First-principles data

NbS2 (R-3m, rhombohedral), -1.5% biaxial strain in the (0001) plane | rVV10 (remark: without LO-TO splitting) | maximum zone-center phonon frequency (no LO-TO splitting): 387 cm^-1 [observed: unstrained NbS2 (3-layer polytype, R3m): highest zone-centre phonon 450 cm⁻¹ (Raman spectroscopy)]
MnIn (P6/mmm, hexagonal), +2% uniaxial strain along [11-20] | SevenNet-0 (machine-learned potential) (remark: without LO-TO splitting) | maximum zone-center phonon frequency (no LO-TO splitting): 239 cm^-1
SrMgTiPt2 (I-4m2, tetragonal) | PET-OMat-S (machine-learned potential) (remark: without LO-TO splitting) | maximum zone-center phonon frequency (no LO-TO splitting): 306 cm^-1
Cu2Al (C2/m, monoclinic) | PBEsol (remark: without LO-TO splitting) | maximum zone-center phonon frequency (no LO-TO splitting): 334 cm^-1
YSi2 (I4/mmm) | HSE06 (remark: without LO-TO splitting) | maximum zone-center phonon frequency (no LO-TO splitting): 524 cm^-1
MgZr3N (Pmmm, orthorhombic), -3.6% uniaxial strain along [100], other dimensions held | HSE06 (remark: without LO-TO splitting) | maximum zone-center phonon frequency (no LO-TO splitting): 632 cm^-1
HfMoSn2S8 (C2/m, monoclinic), -0.75% biaxial strain in the (010) plane | r2SCAN (remark: without LO-TO splitting) | maximum zone-center phonon frequency (no LO-TO splitting): 342 cm^-1
VZrCrRu (P4mm, tetragonal) | r2SCAN (remark: doubtful; without LO-TO splitting) | maximum zone-center phonon frequency (no LO-TO splitting): 278 cm^-1
MgSc2Pd3 (P4/mmm), at 10 GPa | HSE06 (remark: without LO-TO splitting) | maximum zone-center phonon frequency (no LO-TO splitting): 319 cm^-1
In2CdF4 (I4/mmm, tetragonal) | r²SCAN+rVV10 (remark: without LO-TO splitting) | maximum zone-center phonon frequency (no LO-TO splitting): 369 cm^-1
B5PAsSb3 (R3m, rhombohedral), +0.75% biaxial strain in the (10-10) plane | CHGNet 0.3.0 (machine-learned potential) (remark: without LO-TO splitting) | maximum zone-center phonon frequency (no LO-TO splitting): 833 cm^-1
NaIrTe2 (P63/mmc, hexagonal) | HSE06 (remark: without LO-TO splitting) | maximum zone-center phonon frequency (no LO-TO splitting): 191 cm^-1
Hg3STe2 (Imm2), on the lattice of Cd3STe2 | PET-OMAD-S (machine-learned potential) (remark: without LO-TO splitting) | maximum zone-center phonon frequency (no LO-TO splitting): 251 cm^-1
Ag2PbSiTe4 (I-42m, tetragonal) | r2SCAN (remark: without LO-TO splitting) | maximum zone-center phonon frequency (no LO-TO splitting): 331 cm^-1
AuSnSb2 (Cmmm, orthorhombic), at 2 GPa | r2SCAN (remark: without LO-TO splitting) | maximum zone-center phonon frequency (no LO-TO splitting): 137 cm^-1
CdI2-type HfS2, at 4 GPa | optB88-vdW (remark: without LO-TO splitting) | maximum zone-center phonon frequency (no LO-TO splitting): 352 cm^-1 [observed: HfS2 (P-3m1) at ambient pressure: highest zone-centre phonon 336 cm⁻¹ (single crystal, Raman scattering)]